Simulation summary

Formula, Symmetry, System, Functional, Remark, Result, measured
ordered Mg0.5Zn0.5La2, P4/mmm, "Ca incorporated on the Mg sublattice, 1 out of 4", PET-OMat-S (machine-learned potential), -, substitution energy E_sub 0.47 eV, -
ordered Mg0.25Zn0.75Te, Amm2, "Cu incorporated on the Zn sublattice (site 2 of 2), 1 out of 12", DFT-HSE06, -, calculated max. energy gap near E_F 2.047 eV; calculated ε(lowest unoccupied) − ε(highest occupied) 0.000 eV, "undoped Mg0.25Zn0.75Te (alloy, F-43m): band gap = 2.4 eV (UV-vis-NIR transmittance)"
MgCu4In, F-43m, -, DFT-PBEsol, -, electronic density of states near the Fermi level (within about 0.4 eV) 0.395 states/eV per atom, -
CuAu2Te4, C2/m, "Se incorporated on the Te sublattice (7-fold site), 1 out of 16", DFT-PBEsol, -, substitution energy E_sub 0.04 eV, -
NaScAsPO7, P1, -, MACE-MPA-0 (machine-learned potential), -, isotropic aggregate V_S 3.752 km/s; Debye temperature derived from elastic moduli 531.7 K, -
TaTi3Co12, Immm, -, DFT-PBEsol, -, electronic density of states near the Fermi level (within about 0.4 eV) 1.282 states/eV per atom; DOS spin polarization near E_F -40.27 %; VRH shear modulus G 88.00 GPa; E_VRH 232.2 GPa; maximum phonon frequency at Γ (simulation cell) 283.8 cm^-1; maximum spin magnetic moment on a single atom 1.212 μB, -
Ba4ZrTaRu2O12, R-3m, -, BEEF-vdW, doubtful: it includes the strain energy of another functional's geometry, alloy formation enthalpy from the R-3m parent compounds Ba4ZrRu3O12 and Ba4ZrTa3O12 -40.37 meV per atom, -
TiRuO3, P2_1/m, -, PBEsol+U, -, "calculated direct gap E_g,dir 0.902 eV", -
Y3Cu2Ga7, C2/m, "neutral Ga vacancy (7-fold site), 36 atoms per supercell", DFT-PBEsol, doubtful: it relaxed to a cell whose proportions differ from the given one's by over 8%, electronic density of states near the Fermi level (within about 0.4 eV) 0.402 states/eV per atom, -
Ba2Ga3Al4Ge, P-4m2, "neutral native Ga interstitial, 40-atom cell, chemical potentials of the pure elements", DFT-HSE06, doubtful: it includes the strain energy of another functional's geometry, defect formation energy 2.45 eV, -
Ba3CrN3, P63/m, -, DFT-PBEsol, -, volume per atom 22.4 Å³ per atom, -
Fr2NiF4, I4/mmm, -, PET-MAD-S 1.6 (machine-learned potential), -, volume per atom 24.9 Å³ per atom, -
Sc4GaAlN2, P-6m2, "(11-20) surface, 8.0 Å film", PET-OMAD-S (machine-learned potential), -, surface energy σ 1.52 J/m^2, -
LuScO3, P6_3/mmc, "(11-20) surface, 7.0 Å thick", TM, doubtful: it includes the strain energy of another functional's geometry, surface energy σ 1.48 J/m^2, -
KFeCl4, P2_1/c, "(001) surface, 14.6 Å thick", HSEsol, "doubtful: the run may have ended in a false, metastable or unconverged electronic or spin state", maximum spin magnetic moment on a single atom 4.026 μB, -
Y4Ag, I4/mmm, -, DFT-r2SCAN, -, electronic density of states near the Fermi level (within about 0.4 eV) 1.408 states/eV per atom, -
Nb4Mo5, P-3m1, "neutral Mo vacancy (next to 8 Nb), 36-atom host supercell, Nb-rich regime", DFT-r2SCAN, -, defect formation energy 2.86 eV, -
Fe2Co, P-3m1, -, DFT (LDA), -, net magnetization 2.21 Bohr magnetons per atom, -
Ba3AuGa, Fmmm, "neutral Ba vacancy (4-fold site), 30 atoms per supercell", r2SCAN+SOC, -, electronic density of states near the Fermi level (within about 0.4 eV) 0.779 states/eV per atom, -
CoGa2, I4/mmm, "(100) surface, 4.0 Å film", DFT-r2SCAN, -, surface energy σ 1.33 J/m^2, -
CdZn2Se2Te, P3m1, -, DFT-PBEsol, -, volume per atom 26.0 Å³ per atom, -
Mn5Fe, P-6m2, -, DFT-r2SCAN, doubtful: it includes the strain energy of another functional's geometry, E_f 0.55 eV per atom, -
ordered MgSe0.5Te0.5, R-3m, -, DFT-PBEsol, -, elastic stiffness c13 33.12 GPa; elastic stiffness c33 104.3 GPa; elastic stiffness c44 39.03 GPa; Voigt-Reuss-Hill Poisson ratio ν_VRH 0.229; aggregate compressional wave velocity V_P 4.810 km/s; isotropic aggregate V_S 2.851 km/s, -
fluorite-type PtSn2, Fm-3m, "Pb incorporated on the Pt sublattice, 1 out of 8", DFT-HSE06, doubtful, substitution energy E_sub 3.83 eV, -
Cs4F3Br, Pmmm, -, DFT-PBEsol, doubtful, hole effective mass (harmonic mean over directions) 0.982 m₀, -
Nb2V2C3, C2/m, "(110) surface, 8.7 Å thick", vdW-DF2, -, calculated energy gap 0.00 eV, -
GaNbO4, Pnc2, -, DFT-PBEsol, -, lowest optical phonon frequency at Γ (imaginary shown as negative) 120.0 cm^-1, -
Ir3Cu, P4/mmm, "neutral Ir antisite on the Cu site, 32-atom host supercell, Cu-rich regime", DFT-HSE06, doubtful: it includes the strain energy of another functional's geometry, defect formation energy 0.09 eV, -
gahnite (ZnAl2O4), -, "Pb incorporated on the Zn sublattice, 1 out of 4", DFT (LDA), doubtful: it includes the strain energy of another functional's geometry, substitution energy E_sub 3.76 eV, -
Cs2IrFCl5, I4mm, -, DFT-PBEsol, -, volume per atom 28.3 Å³ per atom, -
ScGa3Al3N7, Cm, "neutral Al vacancy (site 3 of 3), 42 atoms per supercell", DFT-r2SCAN, -, total spin moment m_s of the cell 3 μB; maximum spin magnetic moment on a single atom 0.636 μB, -
B8P2As2Bi3Sb, Pm, -, mBEEF, -, hole effective mass (harmonic mean over directions) 0.226 m₀, -